Computed values

CuNiCo₂O₄ (P2/m, no. 10); DFT-PBEsol; reflectance at 589 nm 48.42 %; refractive index at 589 nm 2.893; refractive index at 193 nm 1.675
SrScIr2Ga2 (P-3m1); optB88-vdW; density of states within about 0.2 eV of the Fermi level 0.341 states/eV per atom
LiNbPt₂ (P4/mmm, no. 123), +1% isotropic strain within the (001) plane; WC; density of states within about 0.2 eV of the Fermi level 0.610 states/eV per atom; mean Fermi velocity 5.414 10⁵ m/s
CsNa2As (Fm-3m); evGW0@r2SCAN; calculated band gap 1.8 eV
SrCrS₂ (P4/nmm, no. 129); DFT-PBEsol; density 3.930 g/cm³; mean distance to the nearest neighbour 2.481 Å; lattice constant a 4.441 Å; lattice constant c 8.731 Å; mean distance from the Sr site to its 14 nearest neighbours 3.424 Å
VIn₂AlO₆ (R3, no. 146); r2SCAN-L (remark: doubtful: it includes the strain energy of another functional's geometry); energy of formation -2.3 eV/atom
Li2SrSe2 (P-3m1); DFT-r2SCAN; energy of formation -1.8 eV/atom
AsSe (P21/c), +1% uniaxial strain along [010]; SCAN0; calculated smallest direct gap 2.965 eV
LaYO₃ (Imma, no. 74), +1% isotropic strain within the (100) plane; DFT-r2SCAN; calculated band gap 4.2 eV
Ga₄B₃N₇ (R3m, no. 160); DFT-PBEsol; calculated band gap 2.6 eV
Ga₆AlAs₆Sb (R3m, no. 160), +3% isotropic strain within the (112̄0) plane; DFT-PBEsol; energy relative to the unstrained cell 16.91 meV/atom; mean in-plane stress, positive in tension 3.846 GPa
TiMoCo₄Ag₂ (P4̄m2, no. 115); MACE-MPA-0 (machine-learned potential); lowest optical phonon at the zone centre (negative if imaginary) 88.58 cm⁻¹
Ag₂GeS₂Te (Imm2, no. 44), +4.5% [001]/[100] shear strain; DFT-HSE06; mean distance to the nearest neighbour 2.384 Å; shortest distance from Te to its first shell of neighbours 2.643 Å; longest distance from Te to its first shell of neighbours 2.859 Å
Ca₂CPNIBr (Pm, no. 6); DFT-PBEsol; mean electron mass 1.53 m_e
H4Pb2CuO4Cl2 (P4mm); PBEsol+SOC; largest spin moment on one atom 0.603 μB; largest orbital moment on one atom, in size 0.123 μB
L10 FeNi (P4/mmm, no. 123), at a pressure of 2 GPa; DFT-PBEsol; volume 11 Å³/atom; vs measured: FeNi (P4/mmm) at ambient pressure: volume = 11.49 Å³/atom (diffraction)
InAl₂BAs₄ (Cm, no. 8); MACE-MPA-0 (machine-learned potential); energy of formation -0.1 eV/atom
Cs₂LiAlH₆ (Fm3̄m, no. 225), same cell size and shape as Rb₂LiAlH₆; DFT-PBEsol; mean electron mass 0.46 m_e
C₁₄H₈Hg₂I₄S₆ (P1̄, no. 2), +1.5% isotropic strain within the (001) plane; HSE06+D3; calculated smallest direct gap 2.756 eV; energy relative to the unstrained cell -0.030 meV/atom; mean in-plane stress, positive in tension 0.146 GPa
ordered SnSe₀.₅Te₀.₅, two-dimensional (2D) nanosheet, biaxial strain ε_∥ = -2.4%; DFT-HSE06; electron affinity 3.4 eV
BaAg₂ (P6/mmm, no. 191); PBEsol+SOC; density of states within about 0.2 eV of the Fermi level 0.412 states/eV per atom; mean Fermi velocity 5.938 10⁵ m/s
CuSbSn (R3̄m, no. 166); PET-OMat-S (machine-learned potential) (remark: doubtful: it relaxed to a cell whose proportions differ from the given one's by over 8%); energy of formation 0.1 eV/atom
Ti5Mo4 (P-3m1), -1.2% biaxial strain in the (10-10) plane; r2SCAN+SOC; density of states within about 0.2 eV of the Fermi level 1.075 states/eV per atom
C₈H₂₄Cl₂AuN₄O₈ (P1̄, no. 2); r2SCAN+D3(BJ); density 2.255 g/cm³; mean distance to the nearest neighbour 1.195 Å; lattice constant a 7.734 Å; lattice constant b 7.983 Å; lattice constant c 8.333 Å; mean distance from the Au site to its 4 nearest neighbours 2.226 Å